Calculated properties

C (space group Fd-3m), +1.2% biaxial strain in the (001) plane by LCBOP (force field) (remark: without LO-TO splitting) => highest-frequency Γ mode without LO–TO splitting 1167 cm-1 [experimental value: unstrained C (diamond, Fd-3m): highest zone-centre phonon 1332 cm⁻¹ (single crystal, Raman)]
Cd3GaC (space group No. 221) by LDA (remark: without LO-TO splitting) => highest-frequency Γ mode without LO–TO splitting 454 cm-1
TaVN2 (space group No. 187), +2% biaxial strain in the (0001) plane by PBEsol (remark: without LO-TO splitting) => highest-frequency Γ mode without LO–TO splitting 630 cm-1
2H-WS2 by r²SCAN+rVV10 (remark: without LO-TO splitting) => highest-frequency Γ mode without LO–TO splitting 441 cm-1 [experimental value: highest zone-centre phonon 438 cm⁻¹ (at 300 K, by infrared reflectance, on a pressed pellet)]